Calculated properties

When WS2 (R3m) is measured, the volume is 17.74 Å³/atom (diffraction). r2SCAN+rVV10 predicts that 3R-WS2 (R3m) has a cell volume per atom of 18.1 A^3/atom. DFT (PBEsol) gives eta-Hf3N2 (R-3m) (at 4.5 GPa) a lowest zone-center optical phonon frequency (negative if imaginary) of 94.03 cm-1. HSE06 hybrid DFT predicts that LaSc2In (P4/mmm) (on the lattice of LaY2In) has an average DOS within approximately ±0.2 eV of the Fermi level of 0.923 states/eV per atom and an average band velocity magnitude at E$_{F}$ of 2.779 10⁵ m/s. BEEF-vdW predicts that 1T-ZrTe$_{2}$ (+3% [11$\bar{2}$0] uniaxial strain, lateral dimensions fixed) has a lowest zone-center optical phonon frequency (negative if imaginary) of 91.51 cm-1. HSE06 hybrid DFT predicts that SrHfP2O8 (P-3) has a CBM effective mass of 0.70 m₀. OFR2 predicts that Lu2AsBi (R-3m) (+1.2% biaxial strain in the (0001) plane) has a cell volume per atom of 25.7 A^3/atom. DFT (PBEsol) gives NiSn$_{4}$ (I4/mmm, no. 139) a lowest zone-center optical phonon frequency (negative if imaginary) of 30.04 cm-1. r2SCAN meta-GGA predicts that NiSnF6 (R-3) (remark: without LO-TO splitting) has a highest-frequency Γ mode without LO–TO splitting of 612 cm-1.